Simulation summary

HSE03+SOC gives orthorhombic SrZnGa (space group Imm2, orthorhombic) a computed VBM–CBM gap of 0.00 eV.
WC predicts that cubic IrAg7 (space group Fm-3m, cubic) (+3% biaxial strain in the (001) plane, other dimensions held) has a computed VBM–CBM gap of 0.00 eV.
mBJ gives monoclinic Cs2KRbAu2P2 (space group Pm, monoclinic) (at 8 GPa) a computed VBM–CBM gap of 1.20 eV.
GW (G0W0 from PBEsol) predicts that hcp aluminum (space group P6_3/mmc, hexagonal) (+0.8% uniaxial strain along [0001]) has a computed VBM–CBM gap of 0.00 eV. Experiment gives unstrained Al (phase not stated) a band gap of 0 eV (a metal, no gap).
GFN1-xTB (tight binding) predicts that tetragonal B7N5As2 (space group I-4m2, tetragonal) (on the lattice of B7N5P2) has a computed VBM–CBM gap of 1.86 eV.
DD-PBE0 predicts that rhombohedral Mg4ZnO5 (space group R-3m, rhombohedral) (at 12 GPa) has a computed VBM–CBM gap of 7.04 eV.
WC predicts that rhombohedral Pb3SnO6 (space group R-3, rhombohedral) (+2% uniaxial strain along [11-20]) has a computed VBM–CBM gap of 0.85 eV.
DFT-HSE06 predicts that tetragonal LiSc2AuO2Te2 (space group P-4m2, tetragonal) has a computed VBM–CBM gap of 0.54 eV.
DFT (LDA) predicts that tetragonal gallium(III) arsenide (space group P4_2/mnm, tetragonal) has a computed VBM–CBM gap of 0.51 eV. In experiments on GaAs (phase not stated), the band gap is 1.5 eV (onset of fitted square-root DOS curve after zero-loss subtraction, EELS).
evGW0@r2SCAN predicts that 4H-tin(IV) sulfide (+5.4% shear strain between [0001] and [1-100]) has a computed VBM–CBM gap of 2.60 eV. Measurements on unstrained SnS2 (4-layer polytype, P63mc) find a band gap of 2.22 eV (optical absorption).
r2SCAN+D3(BJ) predicts that rhombohedral GeBiTe3 (space group R-3, rhombohedral) has a computed VBM–CBM gap of 0.65 eV.
HISS predicts that Ba2SbZnN (space group P4/mmm) has a computed VBM–CBM gap of 0.00 eV.
DFT-PBEsol predicts that Ba4S3Se (space group Pm-3m) has a computed VBM–CBM gap of 1.97 eV.
DFT-r2SCAN predicts that monoclinic CsKAg2ZrS4 (space group P2, monoclinic) (+1.2% biaxial strain in the (010) plane) has a computed VBM–CBM gap of 2.30 eV.
DFT (LDA) predicts that trigonal Nb4Ta3Mo2 (space group P-3m1, trigonal) has a computed VBM–CBM gap of 0.00 eV.
DFT-HSE06 predicts that tetragonal Si3C2Ge (space group I-4m2, tetragonal) (-1.5% biaxial strain in the (100) plane) has a computed VBM–CBM gap of 0.00 eV.